Simulation summary

- HfSnS4 (space group #10): PBE+D3(BJ) cell volume per atom 22 Å3/atom
- Mg3Zn5O8 (space group #6): GGA-PBE electron effective mass m* 0.24 m₀
- HfSi4C5 (space group #156): PET-OMat-S (machine-learned potential) softest optical mode frequency at q = 0 (negative if unstable) 26.59 1/cm
- SnZn3O4 (space group #123): HSE calculated energy band gap 0.0 eV
- Si2GeSn (space group #187), biaxially strained by +2.4% in the (0001) plane: DFT-LDA cell volume per atom 24 Å3/atom
- Na2FeO3 (space group #36): GGA-PBEsol formation enthalpy -1.5 eV per atom
- NaFeMnO4 (space group #74): GGA-PBE (remark: not the ground state) mass per unit volume 4.122 g/cm3, mean NN distance 1.980 Å, cell length a 5.908 Å, unit cell dimension b 6.030 Å, lattice parameter c 8.946 Å, average Na-site bond length (4 nearest neighbors) 2.163 Å
- B1 gallium mononitride: GGA-PBE Voigt–Reuss–Hill shear modulus 140.3 GPa, E_Hill 344.5 GPa, energy relative to wurtzite 479.3 meV per atom, Hill-averaged Poisson ratio 0.228, vL (polycrystal) 7.465 km/s [lab value: GaN (P63mc): shear modulus = 118 GPa, Young's modulus = 295 GPa (nanoindentation), longitudinal speed of sound = 7.8 km/s (from the single-crystal elastic constants); GaN (wurtzite, P63mc): Poisson's ratio = 0.23]